SnMnLi2O4 [Imma, no. 74] by PBE+U -> magnetic moment per atom 0.00 μB/atom
ordered Cd0.5Zn0.5S [P-4m2, no. 115], under uniaxial strain of -1.5% in the [100] direction by Stillinger-Weber (force field) -> V/N 22.0 Å3/atom
FeCd2O6, sheet by r2SCAN meta-GGA -> magnetic moment per atom 0.00 μB/atom
VTaZrSi6 [P2, no. 3] by PET-OMAD-S (machine-learned potential) -> lowest optical phonon frequency at Γ (imaginary shown as negative) 122.1 cm^-1
FePt [R-3m, no. 166] by DFT-LDA -> magnetic moment per atom 1.52 μB/atom [lab value: FePt (P4/mmm): saturation moment per atom = 1.7 μB (magnetization)]
FeLi3Rb2O4 [Ibam, no. 72] by r2SCAN meta-GGA -> magnetic moment per atom 0.50 μB/atom
ordered Si0.5Ge0.5 [P63mc, no. 186], -4.5% biaxial strain parallel to (0001), zero out-of-plane strain by Tersoff (force field) (remark: without LO-TO splitting) -> highest Γ-point phonon frequency 578 cm^-1 [lab value: Si0.5Ge0.5 (diamond-type random alloy, Fd-3m): highest zone-centre phonon = 490 cm⁻¹ (film, 300 K, Raman scattering)]
Ga2B2N3P [Pmm2, no. 25] by PBE+D3(BJ) -> longest Ga–neighbour distance in the first coordination sphere 1.981 angstrom
BaSrTi2O6 [Amm2] by DFT (PBEsol) -> V/N 12.2 Å3/atom
ordered ZnSe0.5Te0.5 [P3m1, no. 156], -1% isotropic strain within the (11-20) plane by PBE+D3 (remark: without LO-TO splitting) -> highest Γ-point phonon frequency 221 cm^-1
RuGdSi3 [Pm-3m, no. 221] by PBE+U -> formation energy -0.48 eV/atom
tetragonal yttrium oxyfluoride by r2SCAN meta-GGA -> calculated minimum vertical band gap 5.808 eV [lab value: YOF (R-3m): band gap = 7.2 eV (powder)]
molybdenum [Im-3m, no. 229] by DFT (PBEsol) -> V/N 15.4 Å3/atom [lab value: volume = 15.57 Å³/atom (diffraction)]
ditungsten boride [I4/mcm, no. 140], -3% isotropic strain within the (001) plane by PW91 -> density of states within about 0.2 eV of the Fermi energy 0.550 states/eV per atom
BaSrW2O8 [I-4] by PET-OMat-S (machine-learned potential) -> elastic stiffness c44 24.43 GPa, Hill-averaged Poisson ratio 0.309, polycrystalline P-wave velocity 3.878 km s⁻¹, speed of sound (shear waves, polycrystal) 2.037 km s⁻¹, Debye temperature (elastic) 266.3 K
Co3RuSi8 [C2/m, no. 12], external pressure of 4.5 GPa by DFT (PBEsol) -> longest Co–neighbour distance in the first coordination sphere 2.315 angstrom, (V − V0)/V0 -2.156 %